[PET-OMAD-S (machine-learned potential)] matlockite (PbFCl) (P4/nmm): Voigt–Reuss–Hill shear modulus = 19.60 GPa, Hill Young's modulus E_H = 52.45 GPa, C11 = 83.05 GPa, C12 = 42.93 GPa, C13 = 42.83 GPa, C33 = 66.27 GPa
[revPBE] cubic Ta (Im-3m, no. 229): N(E) within ~0.2 eV of E_F = 1.353 states/eV per atom, average electron speed at the Fermi level = 5.838 10⁵ m/s, Drude plasma energy ħω_p averaged over directions = 8.615 eV, ⟨ρλ⟩ (orientational average) = 4.350 10⁻¹⁶ Ω m²; vs expt.: plasma energy = 7.2 eV (295 K, Drude fit)